DFT results

Crystal & Space group & System & Method & Remark & Result & measured \\
\hline
MgBeGe2As2P2 & C2 & - & DFT (PBEsol) & - & longitudinal acoustic velocity (polycrystalline average) 5.589 km s⁻¹; speed of sound (shear waves, polycrystal) 3.130 km s⁻¹; Debye temperature (elastic) 377.6 K & - \\
Ag$_{5}$Y & P4/mmm, #123 & - & DFT (PBEsol) & - & bulk resistivity × MFP, basal plane 14.17 10⁻¹⁶ Ω m²; c-axis resistivity scaling figure of merit (ρ$_{0λ}$) 10.22 10⁻¹⁶ Ω m²; VRH Poisson's ratio 0.406 & - \\
KIn$_{3}$Br$_{4}$ & Cmmm, #65 & - & DFT (PBEsol) & doubtful & average electron effective mass 0.28 m_0 & - \\
Li$_{2}$TlAsS$_{4}$ & I$\bar{4}$2m, #121 & - & PET-MAD-S 1.6 (machine-learned potential) & - & elastic stiffness constant C$_{44}$ 11.90 GPa; VRH Poisson's ratio 0.305; longitudinal acoustic velocity (polycrystalline average) 3.584 km s⁻¹; speed of sound (shear waves, polycrystal) 1.899 km s⁻¹; Debye temperature (elastic) 223.1 K & - \\
1T-SnSe2 & P-3m1 & - & vdW-DF & - & E$_{form}$ -0.34 eV atom⁻¹ & formation enthalpy -124.7 kJ/mol (298 K) \\
LaRuIn$_{5}$ & P4/mmm, #123 & - & HSE06 hybrid DFT & - & frequency of the lowest Γ-point optical mode (negative values denote imaginary frequencies) 66.75 cm^-1 & - \\
MgHgZn2Te2Se2 & C2 & - & SevenNet-0 (machine-learned potential) & - & E$_{form}$ -0.60 eV atom⁻¹ & - \\
AgSc$_{2}$AsSe$_{2}$ & I$\bar{4}$m2, #119 & - & PET-OMAD-S (machine-learned potential) & - & incompressibility 57 GPa & - \\
YNiB$_{2}$ & Amm2, #38 & under 2 GPa pressure & MACE-MPA-0 (machine-learned potential) & - & frequency of the lowest Γ-point optical mode (negative values denote imaginary frequencies) 139.1 cm^-1 & - \\
alpha-Bi & - & -0.8% equibiaxial strain in (11$\bar{2}$0) & DFT-LDA & - & mean atomic volume 33.5 A^3/atom & unstrained Bi (R-3m): volume 35.38 Å³/atom (diffraction) \\
BaMgAl & I4/mmm, #139 & under uniaxial strain of -1% in the [110] direction & PET-OMAD-S (machine-learned potential) & - & mean atomic volume 30.6 A^3/atom & - \\
AgTlSTe & I212121 & - & MACE-MPA-0 (machine-learned potential) & - & incompressibility 35 GPa & - \\
Ti$_{3}$SbGa$_{2}$N$_{2}$ & P3m1, #156 & - & HSE06 hybrid DFT & - & calculated energy gap 0.00 eV & - \\
V4Fe3Co3Al2 & I4/mmm & - & r2SCAN meta-GGA & doubtful & magnetic moment per atom 0.41 Bohr magnetons per atom & - \\
SrBi$_{2}$O$_{4}$ & R$\bar{3}$m, #166 & - & HSE06+D3(BJ) & - & mean atomic volume 18.7 A^3/atom & - \\
As2SSe2 & R-3m & -1.5% biaxial strain in the (0001) plane & r2SCAN+D3(BJ) & without LO-TO splitting & highest-frequency Γ mode without LO–TO splitting 278 cm^-1 & - \\
ZnMoO4 & I41/a & - & BLYP & doubtful: it includes the strain energy of another functional's geometry & E$_{form}$ -1.83 eV atom⁻¹ & ZnMoO4 (P-1): formation enthalpy -1139.7 kJ/mol \\
KScS$_{2}$ & P$\bar{3}$m1, #164 & - & DFT-LDA & - & hole effective mass (harmonic mean over directions) 0.444 m_0 & - \\
Ba$_{2}$Ag$_{2}$AsBi & P$\bar{6}$m2, #187 & - & HSE06 hybrid DFT & - & frequency of the lowest Γ-point optical mode (negative values denote imaginary frequencies) 42.80 cm^-1 & - \\
PbTe & P63/mmc & -1.2% biaxial strain in the (11-20) plane & HSE06 hybrid DFT & - & calculated smallest valence-to-conduction band gap at the same k-point 0.411 eV & unstrained PbTe (rocksalt, Fm-3m): smallest direct gap 0.32 eV (300 K, direct) \\
KHg$_{2}$GaSe$_{4}$ & I$\bar{4}$, #82 & - & M08-HX & - & calculated energy gap 2.98 eV & - \\
GaAl2BAs4 & Pmm2 & - & r2SCAN meta-GGA & - & E$_{form}$ -0.33 eV atom⁻¹ & - \\
delafossite YCuO2 & R-3m & - & r2SCAN meta-GGA & - & frequency of the lowest Γ-point optical mode (negative values denote imaginary frequencies) 125.7 cm^-1; average lattice thermal conductivity at room temperature 22.85 W/m-K; lattice thermal conductivity κ$_{⊥}$ (normal to c) at room temperature 20.26 W/m-K; c-axis lattice thermal conductivity at room temperature 28.01 W/m-K; direction-averaged lattice contribution to the thermal conductivity at room temperature with every element isotopically pure 23.29 W/m-K & - \\
δ-WN & P-6m2 & - & r2SCAN meta-GGA & - & elastic stiffness constant C$_{33}$ 726.2 GPa; elastic stiffness constant C$_{44}$ 124.0 GPa; VRH Poisson's ratio 0.307; longitudinal acoustic velocity (polycrystalline average) 6.308 km s⁻¹; speed of sound (shear waves, polycrystal) 3.331 km s⁻¹; Debye temperature (elastic) 510.5 K & - \\
Mg$_{2}$STe & P3m1, #156 & +1.5% equibiaxial strain in (0001) & DFT (PBEsol) & without LO-TO splitting & highest-frequency Γ mode without LO–TO splitting 339 cm^-1 & - \\
In$_{4}$NPAs$_{2}$ & P3m1, #156 & -1.5% equibiaxial strain in (10$\bar{1}$0) & DFT (PBEsol) & without LO-TO splitting & highest-frequency Γ mode without LO–TO splitting 497 cm^-1 & - \\
Mg$_{2}$Pd$_{2}$Sn & Immm, #71 & - & HSE06 hybrid DFT & - & calculated energy gap 0.00 eV & - \\
Mg$_{2}$Co$_{3}$Ga & R$\bar{3}$m, #166 & -2% equibiaxial strain in (0001) & HSE06 hybrid DFT & doubtful & strain energy 9.250 meV per atom; half-trace of the in-plane stress tensor (compression negative) -5.207 GPa & - \\
HfSn$_{3}$O$_{8}$ & P$\bar{4}$m2, #115 & uniaxial ε_[001] = -1.5%, ε$_{⊥}$ = 0 & DFT (PBEsol) & - & static relative permittivity 10.1 & - \\
NiPtF$_{6}$ & R$\bar{3}$, #148 & +1.5% equibiaxial strain in (10$\bar{1}$0) & WC & - & maximum spin magnetic moment on a single atom 1.651 μB & - \\
Zr2NiSi & P21/m & - & MACE-MPA-0 (machine-learned potential) & - & incompressibility 125 GPa & - \\
HfSnO4 & Cmmm & at 3 GPa & N12-SX & - & calculated energy gap 4.49 eV & - \\